First-principles data

NbPb2C2Sn in Imm2, at 3 GPa by r²SCAN → lattice constant a 3.361 angstrom, lattice constant b 3.377 angstrom, cell length c 20.96 angstrom, mass per unit volume 9.071 g/cm^3, mean nearest-neighbour distance 2.309 angstrom, average distance from the Pb site to the atoms in its nearest-neighbour shell 2.230 angstrom
orthorhombic germanium selenide, uniaxially strained by +0.75% along [001] by r2SCAN+rVV10 → lattice constant a 10.99 angstrom, lattice constant b 3.792 angstrom, cell length c 4.569 angstrom, mass per unit volume 5.287 g/cm^3, mean nearest-neighbour distance 2.557 angstrom, smallest first-neighbour distance of selenium 2.557 angstrom; vs measured: GeSe (Pnma): a = 10.818, b = 3.833, c = 4.388 Å (powder XRD, on the paper's own axes); unstrained GeSe (orthorhombic, Pnma): density 5.6 g/cm³ (298 K)
Mg<sub>2</sub>Cd<sub>4</sub>SeTe<sub>5</sub> in Pmm2 by GGA-PBEsol → lattice constant a 4.540 angstrom, lattice constant b 4.541 angstrom, cell length c 19.14 angstrom, mass per unit volume 5.115 g/cm^3, mean nearest-neighbour distance 2.760 angstrom
NbCo2 in Fd-3m, -0.5% biaxial strain in the (111) plane by GGA-PBEsol → lattice constant a 6.622 angstrom, mass per unit volume 9.643 g/cm^3, mean nearest-neighbour distance 2.471 angstrom, smallest first-neighbour distance of cobalt 2.334 angstrom, first-shell Co bond distance (max.) 2.348 angstrom, (111) out-of-plane strain 0.357 %; vs measured: unstrained NbCo2 (MgCu2 type, Fd-3m): a = 6.777 Å
SnSi<sub>5</sub>Ge<sub>6</sub> in Cm by r²SCAN → lattice constant a 17.39 angstrom, lattice constant b 3.983 angstrom, cell length c 7.973 angstrom, mass per unit volume 4.294 g/cm^3, mean nearest-neighbour distance 2.412 angstrom, lattice parameter β (conventional cell) 103.3 °
CoNi<sub>3</sub>Si<sub>8</sub> in Cmmm by GGA-PBEsol → lattice constant a 7.570 angstrom, lattice constant b 10.70 angstrom, cell length c 3.789 angstrom, mass per unit volume 4.976 g/cm^3, mean nearest-neighbour distance 2.301 angstrom, smallest first-neighbour distance of nickel 2.312 angstrom
SrFe2ZrO6 in Imm2, +1% biaxial strain in the (001) plane by GGA-PBEsol → lattice constant a 5.477 angstrom, lattice constant b 7.560 angstrom, cell length c 5.256 angstrom, mass per unit volume 5.898 g/cm^3, mean nearest-neighbour distance 1.988 angstrom, smallest first-neighbour distance of iron 1.873 angstrom
In2Ga2SSe3, sheet by r²SCAN → lattice constant a 3.859 angstrom, lattice constant b 6.676 angstrom, mean nearest-neighbour distance 2.515 angstrom, distance between the outermost atomic planes 5.116 angstrom, smallest first-neighbour distance of gallium 2.495 angstrom, first-shell Ga bond distance (max.) 2.623 angstrom
Mo<sub>2</sub>Ru<sub>3</sub> in P-3m1, P = 2.5 GPa by r²SCAN → lattice constant a 2.723 angstrom, cell length c 22.40 angstrom, mass per unit volume 11.43 g/cm^3, mean nearest-neighbour distance 2.666 angstrom, smallest first-neighbour distance of molybdenum 2.691 angstrom, first-shell Mo bond distance (max.) 2.935 angstrom
SnGeSi<sub>2</sub>O<sub>8</sub> in Imm2 by GGA-PBEsol → lattice constant a 6.163 angstrom, lattice constant b 6.315 angstrom, cell length c 5.758 angstrom, mass per unit volume 5.565 g/cm^3, mean nearest-neighbour distance 1.807 angstrom, smallest first-neighbour distance of oxygen 1.755 angstrom
SnReSe<sub>4</sub> in P2/m, P = 1.5 GPa by rev-vdW-DF2 → lattice constant a 5.548 angstrom, lattice constant b 3.451 angstrom, cell length c 6.979 angstrom, mass per unit volume 7.739 g/cm^3, mean nearest-neighbour distance 2.546 angstrom, smallest first-neighbour distance of rhenium 2.481 angstrom
pyrite-type magnesium ditelluride in Pa-3 by GGA-PBEsol → lattice constant a 7.000 angstrom, mass per unit volume 5.414 g/cm^3, mean nearest-neighbour distance 2.822 angstrom, smallest first-neighbour distance of magnesium 2.927 angstrom, first-shell Mg bond distance (max.) 2.927 angstrom; vs measured: a = 7.025 Å (diffraction)
NaCaCrF<sub>6</sub> in P-31c by PBE+U → lattice constant a 5.504 angstrom, cell length c 9.613 angstrom
CdHgSeTe in R3m, at 2 GPa by GGA-PBE → lattice constant a 4.481 angstrom, cell length c 21.91 angstrom, mass per unit volume 6.795 g/cm^3, mean nearest-neighbour distance 2.707 angstrom, smallest first-neighbour distance of selenium 2.671 angstrom, first-shell Se bond distance (max.) 2.693 angstrom
Cd4SSeTe2 in R3m, +4.5% biaxial strain in the (0001) plane by GGA-PBE → lattice constant a 4.689 angstrom, cell length c 42.51 angstrom, mass per unit volume 5.022 g/cm^3, mean nearest-neighbour distance 2.731 angstrom, smallest first-neighbour distance of tellurium 2.857 angstrom, first-shell Te bond distance (max.) 2.870 angstrom
MnFe3Ni4 in P2/m, +1.5% biaxial strain in the (001) plane by GGA-PBEsol → lattice constant a 4.382 angstrom, lattice constant b 2.499 angstrom, cell length c 8.165 angstrom, mass per unit volume 8.619 g/cm^3, mean nearest-neighbour distance 2.468 angstrom, smallest first-neighbour distance of manganese 2.487 angstrom
HfNb<sub>3</sub>Si<sub>4</sub> in Pm, uniaxially strained by +2.4% along [100] by GGA-PBE → lattice constant a 5.222 angstrom, lattice constant b 3.737 angstrom, cell length c 6.599 angstrom, mass per unit volume 7.345 g/cm^3, mean nearest-neighbour distance 2.538 angstrom, smallest first-neighbour distance of hafnium 2.672 angstrom
L10 NiFe in P4/mmm by GGA-PBEsol → lattice constant a 2.482 angstrom, cell length c 3.532 angstrom, mass per unit volume 8.741 g/cm^3, mean nearest-neighbour distance 2.482 angstrom; vs measured: a = 2.533, c = 3.582 Å (tetrataenite, X-ray diffraction); NiFe (tetrataenite, P4/mmm): density 8.275 g/cm³ (calculated from cell)
Sn4SiGe5 in Imm2, -1.5% biaxial strain in the (001) plane by r²SCAN → lattice constant a 4.183 angstrom, lattice constant b 4.187 angstrom, cell length c 30.57 angstrom, mass per unit volume 5.372 g/cm^3, mean nearest-neighbour distance 2.551 angstrom, smallest first-neighbour distance of tin 2.589 angstrom
ordered Hf<sub>0.4</sub>Ti<sub>0.6</sub>N in R-3m by GGA-PBE → lattice constant a 3.109 angstrom, cell length c 37.59 angstrom, mass per unit volume 9.034 g/cm^3, mean nearest-neighbour distance 2.176 angstrom, smallest first-neighbour distance of hafnium 2.215 angstrom, first-shell Hf bond distance (max.) 2.223 angstrom
C15 TaV<sub>2</sub> by r²SCAN → lattice constant a 7.101 angstrom, mass per unit volume 10.49 g/cm^3, mean nearest-neighbour distance 2.655 angstrom, smallest first-neighbour distance of tantalum 2.944 angstrom, first-shell Ta bond distance (max.) 3.075 angstrom; vs measured: a = 7.16 Å (MgCu2 type, neutron diffraction)
Bi<sub>3</sub>TiAl<sub>2</sub>O<sub>9</sub> in P4/mmm by GGA-PBEsol → lattice constant a 3.825 angstrom, cell length c 11.44 angstrom, mass per unit volume 8.657 g/cm^3, mean nearest-neighbour distance 2.040 angstrom, smallest first-neighbour distance of aluminum 1.870 angstrom, first-shell Al bond distance (max.) 1.913 angstrom
Ni2AuAlSb2 in R3m, -2.4% biaxial strain in the (0001) plane by GGA-PBEsol → lattice constant a 4.061 angstrom, cell length c 21.69 angstrom, mass per unit volume 9.406 g/cm^3, mean nearest-neighbour distance 2.520 angstrom, smallest first-neighbour distance of antimony 2.469 angstrom, first-shell Sb bond distance (max.) 3.008 angstrom
Ta3NbC4 in Cmmm, -2% uniaxial strain along [010] by GGA-PBE → lattice constant a 6.354 angstrom, lattice constant b 8.770 angstrom, cell length c 3.180 angstrom, mass per unit volume 12.81 g/cm^3, mean nearest-neighbour distance 2.191 angstrom, smallest first-neighbour distance of carbon 2.185 angstrom
NiCu<sub>4</sub> in R-3m, uniaxially strained by +2.4% along [0001] by GGA-PBEsol → lattice constant a 2.483 angstrom, cell length c 31.46 angstrom, mass per unit volume 9.282 g/cm^3, mean nearest-neighbour distance 2.483 angstrom, smallest first-neighbour distance of nickel 2.483 angstrom, first-shell Ni bond distance (max.) 2.510 angstrom
Pt<sub>3</sub>IrAl<sub>4</sub> in R3, uniaxially strained by -1% along [0001] by GGA-PBEsol → lattice constant a 6.907 angstrom, cell length c 8.293 angstrom, mass per unit volume 12.87 g/cm^3, mean nearest-neighbour distance 2.557 angstrom, smallest first-neighbour distance of platinum 2.564 angstrom, first-shell Pt bond distance (max.) 3.028 angstrom
Sn<sub>6</sub>SiO<sub>8</sub> in P6<sub>3</sub>mc, uniaxially strained by -0.5% along [0001] by GGA-PBE → lattice constant a 7.415 angstrom, cell length c 12.00 angstrom, mass per unit volume 5.049 g/cm^3, mean nearest-neighbour distance 1.957 angstrom, smallest first-neighbour distance of tin 2.092 angstrom, first-shell Sn bond distance (max.) 2.115 angstrom; vs measured: unstrained Sn6SiO8 (P63mc): a = 7.374, c = 11.96 Å (diffraction)
La<sub>2</sub>MoO<sub>6</sub> in I-42m by GGA-PBEsol → lattice constant a 4.251 angstrom, cell length c 16.14 angstrom, mass per unit volume 5.350 g/cm^3, mean nearest-neighbour distance 2.052 angstrom; vs measured: a = 4.089, c = 15.99 Å (diffraction)
SnP3 in R-3m, at 8 GPa by GGA-PBE → lattice constant a 7.305 angstrom, cell length c 9.653 angstrom, mass per unit volume 4.726 g/cm^3, mean nearest-neighbour distance 2.329 angstrom, smallest first-neighbour distance of phosphorus 2.238 angstrom, first-shell P bond distance (max.) 2.238 angstrom; vs measured: SnP3 (R-3m) at ambient pressure: a = 7.367 Å (XRD), density 4.1 g/cm³ (273 K)
KW<sub>3</sub>O<sub>9</sub> in P6mm, uniaxially strained by +1.6% along [0001] by GGA-PBE → lattice constant a 7.456 angstrom, cell length c 3.909 angstrom, mass per unit volume 6.482 g/cm^3, mean nearest-neighbour distance 2.038 angstrom, smallest first-neighbour distance of tungsten 1.930 angstrom, first-shell W bond distance (max.) 1.958 angstrom
Ru2GeSi in P4/mmm, -1% biaxial strain in the (110) plane by r²SCAN → lattice constant a 2.960 angstrom, cell length c 5.894 angstrom, mass per unit volume 9.744 g/cm^3, mean nearest-neighbour distance 2.528 angstrom, smallest first-neighbour distance of ruthenium 2.514 angstrom, first-shell Ru bond distance (max.) 3.045 angstrom
HfTiO4 in C2/m, +1.5% uniaxial strain along [010] by GGA-PBEsol → lattice constant a 10.73 angstrom, lattice constant b 3.977 angstrom, cell length c 7.682 angstrom, mass per unit volume 6.290 g/cm^3, mean nearest-neighbour distance 1.943 angstrom, smallest first-neighbour distance of titanium 1.870 angstrom; vs measured: unstrained HfTiO4 (Pbcn): density 7.21 g/cm³